Calculated properties

crystal  symmetry  case  functional  remark  result  experimental value
Cd6HgTe7  R3m  -3% uniaxial strain along [0001]  RPBE  -  V/N 38 Å^3/atom  -
theta-Ni₂Si  P6₃/mmc  6 GPa  CHGNet 0.3.0 (machine-learned potential)  -  V/N 11 Å^3/atom  Ni2Si (P63/mmc) at ambient pressure: volume 10.22 Å³/atom (diffraction)
trigonal ordered Cd₀.₂₅Zn₀.₇₅S  P3m1  +1% biaxial strain parallel to (0001)  PW91  -  directionally averaged hole effective mass (harmonic mean) 0.468 m_0  -
trigonal ordered Mg₀.₅Zn₀.₅O  P3m1  ordered, space group P3m1, 38% unlike pairs  MACE-MPA-0+D3(BJ) (machine-learned potential)  -  formation energy -2.2 eV per atom  -
4H-GeC  -  +2% biaxial strain parallel to (0001)  PBEsol  -  conduction-band effective mass 0.36 m_0  -
hexagonal Zr₂CTe  P6₃/mmc  -  SevenNet-0 (machine-learned potential)  -  V/N 18 Å^3/atom  -
MgCdHf2O6  R3  -  SevenNet-l3i5+D3(BJ) (machine-learned potential)  -  G_VRH 56.99 GPa; Young's modulus E in the Hill approximation 151.1 GPa; elastic stiffness c11 274.1 GPa; elastic stiffness c12 145.3 GPa; elastic stiffness c13 84.38 GPa; elastic stiffness c33 179.5 GPa  -
orthorhombic ordered CsPbCl₁.₅Br₁.₅  Pmmm  uniaxially strained by +2.4% along [010]  PBEsol  -  conduction-band effective mass 0.21 m_0  -
Li2Sr  Fd-3m  -  PET-OMat-S (machine-learned potential)  -  formation energy 0.0 eV per atom  -
rhombohedral Fe₃Co₂O₅  R3̄m  uniaxially strained by -1% along [0001]  PET-OMat-S (machine-learned potential)  doubtful: it relaxed to a cell whose proportions differ from the given one's by over 8%  strain energy 0.436 meV/atom; σ (uniaxial, tension positive) -1.421 GPa  -
Hg4SSeTe2  P4/mmm  -  PBE  -  ρ_calc 9.230 g/cm³; mean distance to the closest neighbouring atom 2.905 Å; lattice parameter a 4.211 Å; c-axis lattice parameter 11.86 Å; average nearest-neighbor distance at the 6-coordinate Hg site 2.973 Å  -
tetragonal Sr₂PbHf₃O₉  P4/mmm  -  HSE06@PBE  -  theoretical min. direct gap 4.559 eV  -
delta-WN  P-6m2  +2% biaxial strain in the (0001) plane  PET-MAD-S 1.6 (machine-learned potential)  without LO-TO splitting  maximum zone-center phonon frequency (no LO-TO splitting) 422 cm⁻¹  -
tetragonal K₂AuTlI₆  P4/mmm  -  SevenNet-0 (machine-learned potential)  -  formation energy -0.8 eV per atom  -
wurtzite ZnS  -  -0.5% biaxial strain parallel to (0001)  PET-OMat-S (machine-learned potential)  -  strain energy 0.484 meV/atom; average in-plane stress (σxx + σyy)/2 (tensile > 0) -0.767 GPa  -
monoclinic V₂O₅  C2/m  cell parameters taken from Nb₂O₅  PBE+U  -  directionally averaged hole effective mass (harmonic mean) 2.130 m_0  -